Simulation summary

Y2S3 (C2/m) was studied in HSE06 hybrid DFT, where its ⟨d⟩ from the Y site to its 6 NNs equals 2.743 Å.

Within BLYP, tetragonal AgBr (P42/mnm, tetragonal) is found to have an atomic volume of 35.6 Å^3/atom. Experiment gives AgBr (Fm-3m) a volume of 24.07 Å³/atom (diffraction).

Within DFT (PBEsol), L12 ZrAl3 (Pm-3m) (remark: without LO-TO splitting) is found to have a highest Γ-point phonon frequency of 329 cm-1.

tetragonal Cs2CuAuI6 (I4/mmm, tetragonal) was studied in SOGGA11, where its theoretical E_g equals 0.58 eV.